DFT results

We ran DFT (PBE) on YMnAs2 (space group P4/nmm, tetragonal) and found that its lattice constant a is 3.860 Å, its c-axis length is 9.969 Å, its calculated density is 6.566 g/cm^3, its average nearest-neighbor distance is 2.652 Å and its minimum distance between any two atoms is 2.452 Å.

When Ti0.5Zr0.5O2 (alloy, Pbcn) is measured, the band gap is 3.65 eV (diffuse reflectance at room temperature). When ordered Ti0.5Zr0.5O2 (space group Cmmm, orthorhombic) is calculated with rVV10, the calculated energy band gap is 2.04 eV.

When Pd3PtGe2Si2 (space group Pm, monoclinic) is calculated with vdW-DF-cx (remark: doubtful: it includes the strain energy of another functional's geometry), the formation energy referenced to the Pmn21 phases of Pt2GeSi and Pd2GeSi is -2.373 meV per atom.

When ordered AlSb0.5P0.5 (space group Cm, monoclinic) is calculated with DFT (PBE), the calculated density is 3.422 g/cm^3, the average nearest-neighbor distance is 2.464 Å, the lattice constant a is 7.163 Å, the unit-cell edge length b is 12.44 Å, the c-axis length is 7.147 Å and the β angle of the conventional unit cell is 109.1 deg.